Calculated properties

Calculations on a neutral C-site vacancy (VC) in UZrC2 (Fd-3m) with r2SCAN meta-GGA yield a total magnetic moment difference (cell with one vacancy minus perfect cell) of -2.8 μ_B.
With HSE06 hybrid DFT, we obtain for Li4Ag19GaBr24 (P3m1) a theoretical band gap of 2.0 eV.
Calculations on Ag22Cu8TiTa8MoTe40 (P-4) with r2SCAN meta-GGA yield a K0 of 23 GPa.
Calculations on LiO2 (Pnnm) with a learned potential, on a structure that the potential relaxed and DFT didn't yield a MLIP-relaxed volume (no DFT relaxation) of 9.09 Å^3/atom, a formation energy from a machine-learning potential on its own relaxed structure without DFT relaxation of -0.994 eV per atom and an energy relative to competing phases from a machine-learning potential, on a geometry optimized with the potential but not with DFT of 122 meV/atom. Experimentally, LiO2 (Pnnm) has a volume of 9.61 Å³/atom (diffraction).